We ran r2SCAN+rVV10 on CdI2-type germanium(II) iodide and found that its cell volume per atom is 35.5 Å^3/atom. When GeI2 (P-6m2) is measured, the volume is 32.94 Å³/atom (diffraction).
We ran DFT-r2SCAN on VFe2 in I4/mmm (remark: doubtful) and found that its average DOS within approximately ±0.2 eV of the Fermi level is 0.424 states/eV per atom, its Fermi velocity averaged over the Fermi surface is 4.362 10⁵ m/s, its spin polarisation in the vicinity of the Fermi level is 3.68 % and its highest spin magnetic moment among all atomic sites is 2.635 μB.
When Ag2HfBr4Cl2 in C2/m is calculated with rVV10, the hole conductivity effective mass (directional harmonic mean) is 1.059 m₀, the Γ-point frequency of the computational cell's topmost phonon branch is 274.0 cm-1 and the excess enthalpy over a mechanical mixture of P-31m Ag<sub>2</sub>HfCl<sub>6</sub> and P-31m Ag<sub>2</sub>HfBr<sub>6</sub> is -3.352 meV per atom.
When In<sub>3</sub>SbSe<sub>2</sub> in I4/mmm, no. 139 is calculated with DFT-PBEsol, the cell length a is 4.183 Å, the c-axis lattice parameter is 17.45 Å, the mass density is 6.790 g/cm³, the average nearest-neighbour interatomic distance is 2.839 Å, the d<sub>min</sub>(In–first shell) is 2.780 Å and the longest In bond length in the first coordination shell is 2.980 Å.
We ran DFT-r2SCAN on W<sub>5</sub>Ag in Cmmm, no. 65 and found that its formation energy from the elements is 0.49 eV/atom.
When Mo2STe3 in P-3m1 (-1% biaxial strain in the (0001) plane) is calculated with rVV10, the cell volume per atom is 24.0 Å^3/atom.
We ran mBEEF on La<sub>2</sub>PtCu in Amm2, no. 38 and found that its cell volume per atom is 24.7 Å^3/atom.
When AuPS2 in Pm (+1% biaxial strain in the (100) plane) is calculated with rev-vdW-DF2, the theoretical bandgap energy is 0.38 eV.
When AgAl2O3Cl in Cm is calculated with DFT-HSE06, the formation energy from the elements is -2.18 eV/atom.
When RuNO2F6 in Cmmm (at 1.5 GPa) is calculated with r2SCAN+rVV10, the highest spin magnetic moment among all atomic sites is 1.815 μB.
We ran PET-OMat-S+D3(BJ) (machine-learned potential) on ordered BeHg<sub>0.5</sub>Zn<sub>0.5</sub>S<sub>2</sub> in P3m1, no. 156 and found that its cell volume per atom is 17.9 Å^3/atom.
When LiTiRhPb in F-43m is calculated with DFT-PBEsol, the cell volume per atom is 15.8 Å^3/atom.
We ran MS-PBEl on Sn<sub>5</sub>C in P3m1, no. 156 and found that its cell volume per atom is 28.9 Å^3/atom.
When SbSO3F in P21/m is calculated with N12, the electron effective mass m* is 0.93 m₀.
When PdAg<sub>2</sub>F<sub>6</sub> in P-31m, no. 162 is calculated with DFT-PBEsol, the formation energy from the elements is -1.21 eV/atom.
We ran PET-MAD-S 1.6 (machine-learned potential) on TlInS in P3m1, no. 156 and found that its Γ-point frequency of the computational cell's topmost phonon branch is 225.4 cm-1 and its excess enthalpy over a mechanical mixture of P-3m1 In<sub>2</sub>S and P-3m1 Tl<sub>2</sub>S is -25.50 meV per atom.
We ran DFT-HSE06 on SrIrO3 in Imma and found that its average DOS within approximately ±0.2 eV of the Fermi level is 0.300 states/eV per atom.
We ran DFT-PBEsol on Ag2CuSn in P4/mmm and found that its average DOS within approximately ±0.2 eV of the Fermi level is 0.294 states/eV per atom, its Fermi velocity averaged over the Fermi surface is 11.17 10⁵ m/s, its G<sub>H</sub> is 29.13 GPa, its Young's modulus E in the Hill approximation is 80.24 GPa, its C11 is 136.5 GPa and its C12 is 105.2 GPa.
We ran r2SCAN+rVV10 on SrMg5As4 in P-3m1 and found that its hole conductivity effective mass (directional harmonic mean) is 0.266 m₀.
When MnCo<sub>2</sub>Sn<sub>4</sub> in R-3m, no. 166 is calculated with r2SCAN+rVV10, the cell volume per atom is 16.6 Å^3/atom.
When La<sub>3</sub>FeBi in R3m, no. 160 (under biaxial strain of +2% in the (0001) plane) is calculated with DFT-r2SCAN, the cell volume per atom is 30.2 Å^3/atom.
We ran DFT-PBEsol on rhombohedral KRb₃BeP₂ in R3m, #160 (remark: doubtful) and found that its average high-frequency dielectric constant is 4.523 and its n<sub>∞</sub> (orientational average) is 2.127.
When Nb<sub>2</sub>VN<sub>3</sub> in Amm2, no. 38 is calculated with DFT-PBEsol, the average DOS within approximately ±0.2 eV of the Fermi level is 0.168 states/eV per atom, the Drude plasma energy ħω_p averaged over directions is 1.704 eV and the directionally averaged resistivity–mean free path product is 46.19 10⁻¹⁶ Ω m².
When zinc silicon nitride in R3m, no. 160 (at a pressure of 3 GPa) is calculated with DFT-PBEsol (remark: without LO-TO splitting), the highest-frequency Γ mode without LO–TO splitting is 1013 cm-1.